How well do first-principles methods describe C10H14N2O8P2Zn2 (P21/c)?

Volume: calculated: r2SCAN+rVV10 10.2 Å³/atom | expt.: 10.66 Å³/atom (293 K, diffraction)